Simulation summary

Task: estimate the hybrid DFT (HSE06) result for RbHCl₂ (space group I4/mcm).
Answer: calculated smallest direct gap 6.74 eV

Task: estimate the HSE06+D3 result for (SOF3)(PF6) (space group Pnma).
Answer: calculated smallest direct gap 7.39 eV, mass per unit volume 2.63 g cm⁻³ and formation energy with respect to competing phases 71 meV atom⁻¹

In the lab, MgSiN2 (Pna21) shows a smallest direct gap of 6.35 eV (film, optical transmittance).
Task: estimate the hybrid DFT (HSE06) result for orthorhombic MgSiN₂.
Answer: calculated smallest direct gap 6.02 eV

Experiment gives Mg2FeO2(BO3) (Pbam) a density of 3.8 g/cm³ (ludwigite, specific gravity).
Q: What does hybrid DFT (HSE06) give for Mg2FeO2(BO3) (space group Pbam)?
A: The calculated smallest direct gap is 3.41 eV, the mass per unit volume is 3.79 g cm⁻³ and the formation energy with respect to competing phases is 4 meV atom⁻¹.

Task: estimate the hybrid DFT (HSE06) result for LiCuIn₂S₄ (space group I-4).
Answer: calculated smallest direct gap 2.00 eV

Q: What does hybrid DFT (HSE06) give for Cu₂ZnGeTeS₃ (space group Cm)?
A: The calculated smallest direct gap is 1.13 eV.

Q: What does hybrid DFT (HSE06) give for Na3AlAs2 (space group Ibam)?
A: The calculated smallest direct gap is 1.75 eV.

Q: What does hybrid DFT (HSE06) give for half-Heusler LiMgAs?
A: The calculated smallest direct gap is 2.50 eV.

Experimentally, LiCl (Fm-3m) has a band gap of 9.4 eV (rock salt, mostly low-temperature values).
Task: estimate the hybrid DFT (HSE06) result for rock-salt LiCl.
Answer: calculated smallest direct gap 7.90 eV

Q: What does hybrid DFT (HSE06) give for CuMgInTe₃ (space group I-42d)?
A: The calculated smallest direct gap is 1.49 eV and the calculated Eg^SOC is 1.25 eV.

Q: What does hybrid DFT (HSE06) give for chalcopyrite MgGeAs₂?
A: The calculated smallest direct gap is 1.51 eV.

Q: What does hybrid DFT (HSE06) give for BaSm₂Te₄ (space group Pnma) (remark: 4f levels left out)?
A: The calculated smallest direct gap is 1.34 eV and the calculated Eg^SOC is 1.13 eV.